Simulation summary

When Pt substituting for Ni (next to 3 In and 6 Th) in ThNiIn (space group P-62m) (11.1% Pt) is calculated with DFT (r2SCAN), the cell length a is 7.373 Å, the cell parameter along the c axis is 4.144 Å, the ⟨d_NN⟩ (dopant site, 9-fold coordination) is 3.006 Å and the lattice volume change on a per-atom basis is 1.171 %.
When YAl3F12 (space group Im-3m, #229) is calculated with DFT (r2SCAN), the CBM effective mass is 0.59 m₀.
When Ge-site Al (AlGe) in GeSi2N4 (space group P21/m, #11) (1 in 4) is calculated with revPBE+D3 (remark: doubtful: it includes the strain energy of another functional's geometry), the substitutional energy is -1.72 eV.
When ordered Ge0.5Si0.5O2(110) surface (space group C2221, #20) (15.0 Å film) is calculated with vdW-DF-cx (remark: doubtful: it includes the strain energy of another functional's geometry), the specific surface energy is 1.11 J/m2.
When α-cristobalite GeO2 (space group P41212, #92) is calculated with DFT-PBE, the V/N is 15.5 Å³ per atom. Experiment gives GeO2 (P42/mnm) a volume of 9.26 Å³/atom (diffraction).
We ran DFT-PBEsol on Li-site Ni (NiLi) in AgLiTcCl6 (space group R3, #146) (1 in 4) (remark: doubtful: the cells may be in different spin or electronic states, so their differences needn't come from the stated change) and found that its cell length a is 6.233 Å, its cell parameter along the c axis is 17.66 Å and its lattice volume change on a per-atom basis is 2.818 %.
We ran DFT-PBEsol on Li4AgCl3Br2 (space group Immm, #71) and found that its B_0 is 35 GPa.
When ordered W0.5Mo0.5O3 (space group P4cc, #103) is calculated with HSE06@PBE, the theoretical largest E_g near the Fermi energy is 2.499 eV and the theoretical E_LUMO − E_HOMO is 2.499 eV.
We ran DFT-PBE on fcc Cu(111) surface (4.1 Å film) and found that its density of states within about 0.2 eV of the Fermi energy is 0.356 states/eV per atom.
We ran rev-vdW-DF2 on a two-dimensional (2D) nanosheet of Zr2WTiSe8 (space group P2/m, #10) (2 layers) and found that its work function φ is 5.33 eV.
We ran DFT (r2SCAN) on Ni3Fe (space group P4/mmm, #123) (under +2.4% of biaxial strain in the (001) plane) and found that its density of states within about 0.4 eV of the Fermi energy is 0.615 states/eV per atom, its near-E_F spin polarization is -55.02 % and its largest single-site spin moment (m_max) is 3.158 Bohr magnetons. Measurements on unstrained Ni3Fe (phase not stated) find an ordered moment of 2.91 μB (for Fe).
We ran DFT-PBEsol on the (010) surface of Sn3Te2 (space group P21/m) (8.1 Å film) (remark: doubtful: it includes the strain energy of another functional's geometry) and found that its specific surface energy is 0.30 J/m2.
We ran DFT (LDA) on a two-dimensional (2D) nanosheet of NbSe2 (space group P63/mmc, #194) (2 layers) (remark: doubtful) and found that its work function φ is 5.81 eV.
When CoPd(100) surface (space group Pmmn, #59) (6.6 Å film) is calculated with optB88-vdW, the work function φ is 4.42 eV.
We ran DFT (LDA) on Se-site As (AsSe) in ordered GaTe0.5Se0.5 (space group P63mc, #186) (1 in 8) (remark: doubtful) and found that its net magnetic moment of the simulation cell (spin only) is 0.000 Bohr magnetons and its largest single-site spin moment (m_max) is 0.000 Bohr magnetons.
We ran DFT-PBEsol on PdPtGeSi (space group P4mm) and found that its V/N is 14.9 Å³ per atom.